{"formula": "SrCa4Te5", "sg": "I4/mmm", "case": "at 600 K", "xc": "r2SCAN+rVV10", "intragrain lattice thermal conductivity along a for a grain size of 100 nm [W/(m·K)]": 2.8, "κL along b in a single 100 nm grain [W/(m·K)]": 2.8, "c-axis κph within one 100 nm crystallite [W/(m·K)]": 1.6}
{"formula": "Ge₅Te₄Se", "sg": "No. 139", "xc": "r2SCAN+rVV10", "E_hull [meV atom⁻¹]": 70, "E_coh [eV/atom]": 3.34, "crystallographic density Dx [g/cm3]": 6.24, "ΔEf with SOC [eV/atom]": -0.027}
{"formula": "Zn₂Sn₂SbAs₃", "sg": "No. 5", "case": "electrons as charge carriers", "xc": "r2SCAN+SOC", "remark": "The undoped crystal's own electrons and holes change the coefficient by 10 μV/K or more up to 10¹⁸ per cm³ at 600 K and up to 10¹⁹ at 900 K, and the second set's often at heavier doping and lower temperature too. Those values hang on the gap, and on giving electrons and holes the same relaxation time. r2SCAN usually makes a gap too narrow. HSE06 gives these bands a gap of 0.46 eV", "S (900 K, doping 1e+18 cm⁻³) [μV/K]": -115, "S (900 K, doping 1e+19 cm⁻³) [μV/K]": -181, "S (900 K, doping 1e+20 cm⁻³) [μV/K]": -150}
{"formula": "GaAlN₂", "sg": "No. 156", "xc": "DFT (r2SCAN)", "remark": "without LO-TO splitting", "highest-frequency Γ mode without LO–TO splitting [cm^-1]": 720}
{"formula": "Al2SbP", "sg": "I-42d", "case": "at 600 K", "xc": "r2SCAN+rVV10", "50% thermal conductivity accumulation frequency [cm^-1]": 44, "90% thermal conductivity accumulation frequency [cm^-1]": 100}
{"formula": "delta-YH2", "sg": "Fm-3m", "xc": "DFT (r2SCAN)", "Drude plasma frequency [eV]": 4.7, "r.m.s. band velocity at the Fermi level [×10⁶ m/s]": 0.69, "ω_log [meV]": 30, "Allen–Dynes root-mean-square phonon frequency ω2 [meV]": 64, "Eliashberg function moment 2∫ω α²F(ω) dω [meV²]": 1200, "phonon energy ħω where cumulative λ(ω) reaches λ/2 [meV]": 20, "experiment": "YH2 (Fm-3m): plasma energy 4.45 eV (film, ellipsometry)"}
{"formula": "MgTiRhAl", "sg": "F-43m", "case": "electrons", "xc": "HSE06+SOC", "S (300 K, doping 1e+18 cm⁻³) [μV/K]": -614, "S (300 K, doping 1e+19 cm⁻³) [μV/K]": -416, "S (300 K, doping 1e+20 cm⁻³) [μV/K]": -225, "S (300 K, doping 1e+21 cm⁻³) [μV/K]": -79}
{"formula": "Zn₄P₆ON₁₂", "sg": "No. 217", "xc": "DFT (r2SCAN)", "elastic tensor component C11 [GPa]": 264, "elastic tensor component C12 [GPa]": 122, "elastic tensor component C44 [GPa]": 108}
{"formula": "Ba₂RhNbO₆", "sg": "No. 194", "xc": "DFT (r2SCAN)", "average self-force constant of Ba [N/m]": 96, "average self-force constant of Rh [N/m]": 500, "average self-force constant of Nb [N/m]": 457, "average self-force constant of O [N/m]": 190}
{"formula": "Cu2ZrSeS2", "sg": "C2/m", "case": "electrons", "xc": "HSE06+SOC", "S (600 K, doping 1e+18 cm⁻³) [μV/K]": -582, "S (600 K, doping 1e+19 cm⁻³) [μV/K]": -386, "S (600 K, doping 1e+20 cm⁻³) [μV/K]": -200, "S (600 K, doping 1e+21 cm⁻³) [μV/K]": -42}
{"formula": "SrCaAs2", "sg": "P-62m", "xc": "HSE06+SOC", "intrinsic Seebeck coefficient along the a axis at 300 K [μV/K]": 829, "intrinsic Seebeck coefficient along the a axis at 600 K [μV/K]": 511, "intrinsic Seebeck coefficient along the a axis at 900 K [μV/K]": 398, "intrinsic Scc(300 K) [μV/K]": -834, "intrinsic Scc(600 K) [μV/K]": -522, "intrinsic Scc(900 K) [μV/K]": -402}
{"formula": "Ag₃P₁₁", "sg": "No. 8", "case": "holes", "xc": "r2SCAN+SOC", "remark": "The undoped crystal's own electrons and holes change the coefficient by 10 μV/K or more up to 10¹⁸ per cm³ at 900 K, and the second set's often at heavier doping and lower temperature too. Those values hang on the gap, and on giving electrons and holes the same relaxation time. r2SCAN usually makes a gap too narrow. HSE06 gives these bands a gap of 1.44 eV", "highest power factor normalised by the relaxation time at 300 K [×10¹⁰ W/(m K² s)]": 2.7, "highest power factor normalised by the relaxation time at 600 K [×10¹⁰ W/(m K² s)]": 7.3, "highest power factor normalised by the relaxation time at 900 K [×10¹⁰ W/(m K² s)]": 14}